Computed values

Compound, Symmetry, System, Theory, Remark, Result, observed
Cu2Al3, P-3m1, "substitutional calcium on the copper site, sublattice concentration 1/12", HSE06 hybrid DFT, doubtful: it includes the strain energy of another functional's geometry, ΔE_sub 1.3 eV, -
CaNi3CuB, P6/mmm, "substitutional cadmium on the copper site, sublattice concentration 1/6", MS-B86bl, -, density of states within about 0.4 eV of the Fermi energy 0.380 states/eV per atom, -
Al7As5Sb2, I-4m2, "neutral oxygen in an interstitial position, 28-atom supercell, elemental reference states", r2SCAN meta-GGA, -, E_form -2.1 eV, -
TiNbSi2As2, P4mm, "neutral As vacancy (next to 4 As, 4 Nb and 1 Ti), 24-atom cell, from the pure elements", rev-vdW-DF2, doubtful: it includes the strain energy of another functional's geometry, E_form 3.0 eV, -
TaMo(100) surface, P4/nmm, 4.8-Å-thick slab, HSE12s, -, vacuum work function 3.7 eV, -
Sr3Mn2O7, I4/mmm, "neutral Sr vacancy (9-fold site), 48-atom cell", r2SCAN meta-GGA, not the ground state, mean outward relaxation of the nearest neighbours around the defect 0.094 Å; maximum host-atom displacement Δr_max 0.121 Å, -
Mg2PbS3, P-3m1, -, r2SCAN+D3(BJ), -, average electron effective mass 0.42 m0, -
PbGeGa2F10, C2, -, SevenNet-0 (machine-learned potential), doubtful: the cell and its end members may not have kept one structure, energy relative to the composition-weighted average of PbGaF5 and GeGaF5 in their C2/c forms 11.71 meV atom⁻¹, -
IrCo3Ni, R3m, "(11-20) surface, 7.7 Å film", r2SCAN meta-GGA, -, E_surf 2.5 J m⁻², -
Ca2Pt3CuGa4, P-4m2, "neutral Ga vacancy (site 1 of 3), 30-atom cell, from the pure elements", r2SCAN+D3(BJ), -, E_form 1.8 eV, -
Nb6IrSn, Pm-3, -, r2SCAN meta-GGA, -, density of states within about 0.4 eV of the Fermi energy 0.996 states/eV per atom, -
RbHgSbSe3(001) surface, P2_1/c, 12.6-Å-thick slab, HSE06 hybrid DFT, -, computed band-gap energy 2.0 eV, "bulk RbHgSbSe3 (P21/c): band gap 1.7 eV (powder, diffuse reflectance)"